Simulation summary

MnWTa2 (space group P4/mmm) by SevenNet-0 (machine-learned potential) -> incompressibility 234 GPa
CuHg2BSe4 (space group I-4) by MACE-MPA-0+D3(BJ) (machine-learned potential) -> incompressibility 65 GPa
SiGeSe2S2 (space group P21), superlattice, 2/2 stacking by PET-MAD-S 1.6+D3(BJ) (machine-learned potential) -> incompressibility 17 GPa
ZnAuPtPd (space group P4/mmm), superlattice, 1/1 stacking by DFT-PBEsol -> incompressibility 194 GPa
Pt2Nb3Ta3 (space group R-3), superlattice, 2/2 stacking by PET-MAD-S 1.6 (machine-learned potential) -> incompressibility 180 GPa
C15 TaV2 (space group Fd-3m) by DFT-r2SCAN -> incompressibility 207 GPa [experiment: bulk modulus = 194 GPa (resonant ultrasound spectroscopy)]
SrBaO2 (space group P-3m1), superlattice, 2/2 stacking by DFT-PBEsol -> incompressibility 82 GPa
CdAs2 (space group I4122) by DFT-r2SCAN -> incompressibility 45 GPa
AgCuO3 (space group P2), superlattice, 2/2 stacking by MACE-MPA-0+D3(BJ) (machine-learned potential) -> incompressibility 84 GPa
PdCoB2 (space group P21/c), superlattice, 2/2 stacking by DFT-PBEsol -> incompressibility 282 GPa
Sn2Ir2Mg (space group Pmmn) by MACE-MPA-0 (machine-learned potential) -> incompressibility 126 GPa
CoFeMn10 (space group Cmmm), superlattice, 1/1 stacking by MACE-MPA-0 (machine-learned potential) -> incompressibility 144 GPa
InAgAu2 (space group Pmmn) by PET-OMAD-S (machine-learned potential) -> incompressibility 112 GPa
Pd2FeMg (space group Pmmm) by PET-OMat-S (machine-learned potential) (remark: not the ground state) -> incompressibility 118 GPa
CuAgSc2 (space group Cmcm) by MACE-MPA-0 (machine-learned potential) -> incompressibility 74 GPa
CuFeNb4 (space group P4/mbm), superlattice, 2/2 stacking by SevenNet-l3i5 (machine-learned potential) -> incompressibility 188 GPa
CaBaSi4 (space group P6/mmm), superlattice, 1/1 stacking by DFT-PBEsol (remark: doubtful: differences from other cells or methods may come from unequal k-meshes, smearings or other settings) -> incompressibility 58 GPa
U2SOTe2 (space group P21/m), superlattice, 2/2 stacking by SevenNet-l3i5 (machine-learned potential) -> incompressibility 58 GPa
Ga3BaSi (space group I4mm) by PET-MAD-S 1.6 (machine-learned potential) -> incompressibility 53 GPa
Ir5WTa6 (space group Cmmm) by SevenNet-0 (machine-learned potential) -> incompressibility 264 GPa
cubic CdSe (space group F-43m) by vdW-DF3-opt2 -> incompressibility 49 GPa [experiment: CdSe (P63mc): bulk modulus = 53 GPa]
KNaIn2As2 (space group Cm), 1 + 1 superlattice by SevenNet-0 (machine-learned potential) -> incompressibility 17 GPa
GaZnLiRh (space group Pm), superlattice, 1/1 stacking by PET-OMAD-S (machine-learned potential) -> incompressibility 106 GPa
RhIrV2 (space group Cmmm), superlattice, 1/1 stacking by PET-OMat-S (machine-learned potential) -> incompressibility 235 GPa